GW (G0W0 from LDA) predicts that SiGeO₄ (Cmmm) has a calculated VBM–CBM gap of 5.00 eV. DFT-PBEsol predicts that AuTlSe2 (I-4m2) (on the lattice of AgTlSe2) has an electronic DOS in a window of about ±0.2 eV centered on the Fermi energy of 0.575 states/eV per atom and an average v_F of 5.146 10⁵ m/s. DFT-PBE gives WAg (Pmma) a mean atomic volume of 16.6 Å3/atom. DFT-PBEsol gives PbMg₂SeTe₂ (Imm2) (+2% uniaxial strain along [010]) (remark: doubtful) an effective mass of electrons of 0.32 m0. revPBE predicts that Ni₂GeSi (Pmn2₁) has an electronic DOS in a window of about ±0.2 eV centered on the Fermi energy of 0.279 states/eV per atom. DFT-PBEsol gives NaBS₂ (P2₁/c) a bulk elastic modulus of 19 GPa. GFN1-xTB (tight binding) predicts that WMoS₃Se (R3m) has an effective mass of electrons of 0.78 m0. rSCAN predicts that PtIrAlAs (Pmn21) (remark: doubtful: it includes the strain energy of another functional's geometry) has an E_form of -0.56 eV atom⁻¹. DFT-PBE predicts that Pd₂InAs (Pmn2₁) has a calculated VBM–CBM gap of 0.00 eV. SevenNet-0+D3(BJ) (machine-learned potential) gives GaAlN₂ (P3m1) an energy relative to the Cm phase of 4.60 meV atom⁻¹. PET-MAD-S 1.6 (machine-learned potential) gives LuTiO₃Cl (C2/m) (+1.6% biaxial strain in the (010) plane) a mean atomic volume of 14.8 Å3/atom. PW91 predicts that AlW₃ (Fm3̄m) (remark: doubtful) has an average v_F of 4.456 10⁵ m/s. DFT-PBE predicts that AgTe₃ (Im3̄m) has a lowest optical phonon frequency at Γ (imaginary shown as negative) of 53.60 cm⁻¹. MS2 predicts that CaTiB4C4 (P4/m) (remark: doubtful: it includes the strain energy of another functional's geometry) has an E_form of -0.24 eV atom⁻¹. AM05 predicts that Ag₃AsSe₃ (R3c) has a calculated VBM–CBM gap of 0.84 eV. DFT-PBEsol predicts that Fe₃Co₂Ni (P4/mmm) (remark: doubtful: it includes the strain energy of another functional's geometry) has an E_form of 0.02 eV atom⁻¹. revPBE predicts that AgNiPdSn (P3m1) has a calculated VBM–CBM gap of 0.00 eV. SCAN predicts that HfTi3O8 (Cm) has a calculated VBM–CBM gap of 3.34 eV. Measurements on CeIr5 (P6/mmm) at ambient pressure find a volume of 17.43 Å³/atom (diffraction). DFT (r2SCAN) predicts that CeIr₅ (P6/mmm) (at 5 GPa) has a mean atomic volume of 17.0 Å3/atom. When Nb2CrB2 (P4/mbm) is measured, a = 5.925, c = 3.24 Å (powder, experimental cell quoted from ICSD 613529). DFT-PBE gives Nb2CrB2 (P4/mbm) a unit-cell edge length a of 5.946 angstrom, a lattice constant c of 3.250 angstrom, a crystal density of 7.500 g/cm³ and an average nearest-neighbor distance of 2.181 angstrom. HSE03 predicts that Hf₂ZrTiO₈ (Pmm2) (at 4.5 GPa) has a calculated lowest direct bandgap of 4.114 eV. DFT-PBEsol predicts that Cd4SSe3 (Cm) has a mean atomic volume of 27.1 Å3/atom. Experiment gives Cu (Fm-3m) a volume of 11.50 Å³/atom (diffraction). PET-OMat-S (machine-learned potential) predicts that Cu (Fm-3m) has a mean atomic volume of 11.8 Å3/atom. DFT (LDA) predicts that RuRhGa₂ (Fm3̄m) has a bulk elastic modulus of 230 GPa.